Compound	Symmetry	Case	Functional	Result	experiment
Zn2GeSiAs4	I-4, tetragonal	-	r2SCANh	calculated band gap 1.48 eV	-
TlBO2	Pnma, orthorhombic	-	r2SCAN+rVV10	volume 14.8 Å³/atom	TlBO2 (P41): volume = 15.91 Å³/atom (diffraction)
Ca4Ge2S3	R-3m, rhombohedral	-	r2SCAN+rVV10	net magnetic moment 0.00 μB/atom	-
CaAs2O6	P-31m, trigonal	(10-11) surface	r2SCAN+rVV10	surface energy 1.03 J/m2	-